Compound; Symmetry; System; Method; Calculated band gap [eV]; observed
Al₃GaO₆; Pc; +1% uniaxial strain parallel to [010]; HSE06; 6.28; Al3GaO6 (alloy, R-3c): band gap = 7.88 eV (film, XPS energy-loss onset)